First-principles data

| compound | symmetry | system | experiment | method | remark | result |
|---|---|---|---|---|---|---|
| HfTiO4 | P21 | +3% uniaxial strain along [001], other dimensions held | - | r2SCAN | doubtful | E_strained − E_unstrained 8.252 meV per atom |
| Nb₃CaBa₂O₉ | Cmmm | +1% uniaxial strain along [100] | - | PBEsol | - | average DOS within approximately ±0.4 eV of the Fermi level 0.238 states/eV per atom; E_strained − E_unstrained 0.853 meV per atom; uniaxial stress (+ tensile, − compressive) 2.075 GPa |
| CaCu5-type Cu₅Y | - | - | - | r2SCAN | - | average DOS within approximately ±0.2 eV of the Fermi level 0.507 states/eV per atom |
| lanthanum aluminate (LaAlO₃) | I4/mcm | - | LaAlO3 (perovskite, R-3c): density = 6.532 g/cm³ (from unit-cell volume) | PBE | - | unit-cell parameter a 5.387 Å; unit-cell parameter c 7.672 Å; calculated density 6.381 g/cc; average nearest-neighbor distance ⟨dNN⟩ 2.042 Å; shortest bond length from Al to its first coordination sphere 1.918 Å; longest Al–X distance (X = first-shell neighbor) 1.921 Å |
| Zr3TiO6Te2 | Pm | +1.6% biaxial strain in the (010) plane | - | PET-OMat-S (machine-learned potential) | - | mean atomic volume 17.6 A^3/atom |
| ZrHf₂Se₆ | P-31m | at 3 GPa | - | r2SCAN+rVV10 | - | mean atomic volume 23.6 A^3/atom |
| Pt₂Ti₂GeSi | Pmn2₁ | - | - | revTPSS | doubtful: it includes the strain energy of another functional's geometry | formation enthalpy -0.97 eV atom⁻¹ |
| Cu₂AgSb₂ | P-3m1 | at 2 GPa | - | PBE | - | mean atomic volume 19.3 A^3/atom |
| beta-quartz silica | - | -2% biaxial strain in the (0001) plane | - | PBE | - | E_strained − E_unstrained 4.774 meV per atom; ⟨σ∥⟩ (tension positive) -2.725 GPa |
| VO2 | I4/m | - | - | PBEsol | - | average DOS within approximately ±0.4 eV of the Fermi level 0.474 states/eV per atom; degree of spin polarisation around EF 83.95 %; maximum spin magnetic moment on a single atom 1.015 μB; energy difference ΔE with respect to the Pnma phase 15.40 meV per atom |
| Ni4N | Pm-3m | -0.5% biaxial strain in the (110) plane | - | PBE | - | net magnetization 0.35 μB/atom |
| copper (Cu) | - | +3% uniaxial strain along [111] | unstrained Cu (Fm-3m): volume = 11.81 Å³/atom (diffraction) | r2SCAN | - | mean atomic volume 11.6 A^3/atom |
| rock-salt PbSe | Fm-3m | - | volume = 28.45 Å³/atom (120 K, diffraction) | rSCAN | - | mean atomic volume 29.4 A^3/atom |
| Sn3GeSi2N8 | Pm | +1.2% biaxial strain in the (001) plane | - | PBEsol | doubtful | directional harmonic mean hole mass ⟨1/mh*⟩⁻¹ 1.562 m0 |
| InCu₂ScO₄ | P2/m | -1.5% uniaxial strain along [100] | - | PBEsol | - | E_strained − E_unstrained 1.383 meV per atom; uniaxial stress (+ tensile, − compressive) -2.031 GPa |
| NiLaSi | I4₁md | -2% biaxial strain in the (001) plane | - | LDA | - | average DOS within approximately ±0.2 eV of the Fermi level 0.734 states/eV per atom; E_strained − E_unstrained 7.811 meV per atom; ⟨σ∥⟩ (tension positive) -3.222 GPa |
| B1 gallium antimonide | - | - | GaSb (F-43m): density = 5.6 g/cm³ | PBEsol | - | calculated density 6.877 g/cc; average nearest-neighbor distance ⟨dNN⟩ 2.849 Å; unit-cell parameter a 5.697 Å; minimum nearest-neighbour distance for Ga 2.849 Å |
| CdGeI₄ | Pm | -2.25% uniaxial strain along [010] | - | PBE+D3(BJ) | - | longest I–X distance (X = first-shell neighbor) 3.022 Å; average Poisson strain 0.626 % |
| Si₂CGe | P3m1 | +1% biaxial strain in the (0001) plane | - | PW91 | - | calculated bandgap energy 0.00 eV |
| Sn₂Cd₂S₃Te | Pmmm | - | - | PET-OMat-S (machine-learned potential) | - | mean atomic volume 24.9 A^3/atom |
| ScIn₅N₆ | P31m | - | - | r2SCAN+D3(BJ)-ATM | - | formation enthalpy -0.43 eV atom⁻¹ |
| TlGe₃VO₉ | P-6c2 | - | - | PBE+U | - | unit-cell parameter a 7.022 Å; unit-cell parameter c 10.04 Å |
| ordered Ge₀.₁₂₅Si₀.₈₇₅ | P-43m | -1.5% biaxial strain in the (001) plane | - | GFN1-xTB (tight binding) | - | mean atomic volume 21.9 A^3/atom |
| In₄NPAs₂ | R3m | - | - | PET-OMat-S (machine-learned potential) | - | mean atomic volume 25.2 A^3/atom |